C4H8AgNO2S (P212121): theory against experiment

Volume: calculated: r²SCAN+rVV10 9.4 Å³/atom | expt.: 9.73 Å³/atom (90 K, diffraction)